Computed values

1. Al$_3$As$_2$Sb in I$\bar{4}$m2, (110)-plane biaxial strain: +2.25%: r²SCAN lattice constant a 4.139 Å, lattice constant c 17.91 Å, density 3.820 g/cm³, mean distance to the nearest neighbour 2.529 Å, shortest distance from Sb to its first shell of neighbours 2.646 Å, longest distance from Sb to its first shell of neighbours 2.646 Å
2. rock-salt LaP in Fm-3m: r²SCAN lattice constant a 6.066 Å, density 5.056 g/cm³, mean distance to the nearest neighbour 3.033 Å, mean distance from La to its 6 nearest neighbours 3.033 Å [measured: a = 6.025 Å (X-ray diffraction), density 5.22 g/cm³]
3. Ga$_2$AlMo$_3$Sb$_3$ in Fmm2, (100)-plane biaxial strain: -0.8%: r²SCAN lattice constant a 4.906 Å, lattice constant b 14.56 Å, lattice constant c 8.533 Å, density 8.931 g/cm³, mean distance to the nearest neighbour 2.754 Å, shortest distance from Sb to its first shell of neighbours 2.741 Å
4. AlIn$_3$P$_3$As in Pmm2: r²SCAN lattice constant a 4.124 Å, lattice constant b 4.137 Å, lattice constant c 11.71 Å, density 4.484 g/cm³, mean distance to the nearest neighbour 2.506 Å
5. Sn$_3$HfS$_3$Se$_5$ in P3m1, uniaxially strained by +0.5% along [11$\bar{2}$0]: r2SCAN+D3(BJ) lattice constant a 3.751 Å, lattice constant c 24.45 Å, density 5.699 g/cm³, mean distance to the nearest neighbour 2.633 Å, shortest distance from Sn to its first shell of neighbours 2.596 Å, longest distance from Sn to its first shell of neighbours 2.694 Å
6. PtLaSi in I4$_1$md, (001)-plane biaxial strain: -0.5%: r²SCAN lattice constant a 4.259 Å, lattice constant c 14.63 Å, density 9.059 g/cm³, mean distance to the nearest neighbour 2.694 Å, shortest distance from La to its first shell of neighbours 3.191 Å, longest distance from La to its first shell of neighbours 3.273 Å [measured: unstrained PtLaSi (I41md): a = 4.25, c = 14.525 Å (polycrystal, powder XRD)]
7. ZnAu$_2$Pd$_2$ in I4/mmm: r²SCAN lattice constant a 2.930 Å, lattice constant c 18.10 Å, density 14.37 g/cm³, mean distance to the nearest neighbour 2.693 Å
8. Zn$_2$SeTe in P3m1, pressure: 0.5 GPa: r²SCAN lattice constant a 4.150 Å, lattice constant c 20.44 Å, density 5.511 g/cm³, mean distance to the nearest neighbour 2.516 Å